Computed values

compound	space group	case	theory	result	lab value
RhAsP	P2_1/c, #14	-	PET-OMAD-S (machine-learned potential)	volume 16 Å³/atom	-
potassium fluorozirconate	C2/c, #15	-	r2SCAN+SOC	formation energy -3.7 eV/atom	-
La5GaSe4	I4/m	(100) surface, 14.4 Å film	HISS	density of states within about 0.2 eV of the Fermi level 0.352 states/eV per atom	-
Ti6CrMn2Ir3	Cmmm, #65	-	PET-OMat-S (machine-learned potential)	formation energy -0.7 eV/atom	-
chalcopyrite magnesium silicon arsenide	-	-	vdW-DF-C09	theoretical widest gap near the Fermi level 1.323 eV; theoretical gap between filled and empty levels 1.323 eV	band gap 1.83 eV
V3W3Ge2	R32	(10-10) surface, 5.9 Å film	PET-OMat-S (machine-learned potential)	surface energy 2.4 J/m2	-
Ca4Sb2N	I4/mmm, #139	-	HSE06	theoretical band gap 0.0 eV	-
Ti2Fe	I4/mmm, #139	-	rMS-RPBEl	density of states within about 0.2 eV of the Fermi level 1.097 states/eV per atom; mean Fermi velocity 2.567 10⁵ m/s	-
Mg3WN4	Pmn21	V substituting for W, 1 in 4	GGA-PBEsol	substitution energy 1.5 eV	-
La2Au2Ga (100) surface	P4/mbm, #127	7.9 Å thick film	r²SCAN	surface energy 0.9 J/m2	-
CoNi3Ge2Si2	Amm2, #38	cobalt-site platinum, on 1 of 4 sublattice sites	r2SCAN+rVV10	substitution energy -0.4 eV	-
ordered Cd0.75Zn0.25S0.75Se0.25	Amm2, #38	cadmium-site gold (next to 2 S and 2 Se), on 1 of 12 sublattice sites	GGA-PBEsol	net spin moment of the cell 0.974 μB; largest spin moment on one atom 0.156 μB	-